DFT results

Q: What does PET-OMAD-S (machine-learned potential) give for ZrTiC2 (P4/mmm)?
A: The bulk modulus B_0 is 223 GPa.

Task: estimate the rev-vdW-DF2 result for a sheet of Sn2SSe (-1.2% uniaxial strain along a shortest lattice vector) (remark: doubtful).
Answer: CBM depth below vacuum 3.49 eV

Q: What does PBE+U give for Cu6 F18 Mn1 V2 (P-3m1)?
A: The magnetic moment per atom is 0.18 μ_B/atom.

Q: What does PBE give for ordered Ge0.5Si0.5O2 (C2) (-2.4% biaxial strain in the (001) plane)?
A: The E_strained − E_unstrained is 4.151 meV atom⁻¹ and the average in-plane normal stress (+ tensile, − compressive) is -1.756 GPa.

Task: estimate the PBEsol+U result for Pb2HfTiO6 (P4mm).
Answer: elastic stiffness coefficient c13 87.02 GPa, elastic stiffness coefficient c33 136.5 GPa, elastic stiffness coefficient c44 25.69 GPa, Poisson's ratio (Hill) 0.334, longitudinal sound velocity v_l (polycrystalline) 4.528 km s⁻¹ and isotropic aggregate V_S 2.260 km s⁻¹

Q: What does WC give for ordered CuInSe1.5S0.5 (C2) (-0.8% uniaxial strain along [010])?
A: The E_strained − E_unstrained is 0.150 meV atom⁻¹ and the uniaxial stress σ (positive in tension) is -0.263 GPa.

Q: What does PBE+D3(BJ) give for W3ZrS4Te4 (P3m1)?
A: The average volume per atom is 21.2 Å3/atom.

Q: What does LDA give for Ga3AlSb4 (Amm2) (-1% uniaxial strain along [010])?
A: The average volume per atom is 27.9 Å3/atom.

Task: estimate the PET-OMAD-S (machine-learned potential) result for ordered AlP0.25Sb0.75 (Pmm2).
Answer: VRH shear modulus G 29.66 GPa, polycrystalline Young's modulus (Hill) 75.67 GPa, Poisson's ratio (Hill) 0.276, empirically estimated Vickers hardness 4.478 GPa, longitudinal sound velocity v_l (polycrystalline) 4.937 km s⁻¹ and isotropic aggregate V_S 2.747 km s⁻¹

Task: estimate the PBEsol result for Te-I (+2.4% uniaxial strain along [1-100]) (remark: without LO-TO splitting).
Answer: highest Γ-point phonon frequency 127 cm^-1
Experiment gives unstrained Te (P3221) a highest zone-centre phonon of 142 cm⁻¹ (Raman).

Task: estimate the LDA result for W2MoSi6 (I4/mmm).
Answer: mean density of states in a window of roughly ±0.2 eV centred on E_F 0.088 states/eV per atom

Q: What does PBE give for N5 Sc3 Y2 (C2/m) (+1% biaxial strain in the (100) plane) (remark: doubtful: the gap is so narrow that the bands may be crossed or inverted)?
A: The calculated E_g (direct) is 0.707 eV.

Q: What does PBE give for TiWNi2Si4 (P2/m) (at 4 GPa)?
A: The mean density of states in a window of roughly ±0.2 eV centred on E_F is 0.462 states/eV per atom.

Task: estimate the PBE+D3 result for C1 Ge1 O4 (P21) (on the lattice of SiCO4).
Answer: calculated E_g (direct) 3.430 eV

Q: What does revPBE give for Ta4Ge3 (C2/m)?
A: The mean density of states in a window of roughly ±0.2 eV centred on E_F is 0.657 states/eV per atom.

Q: What does PBEsol give for Ag1 Bi1 Br6 Cs2 (Fm-3m) (remark: without LO-TO splitting)?
A: The highest Γ-point phonon frequency is 175 cm^-1.
When Ag1 Bi1 Br6 Cs2 (Fm-3m) is measured, the highest zone-centre phonon is 177.3 cm⁻¹ (single crystal, multi-wavelength Raman spectroscopy).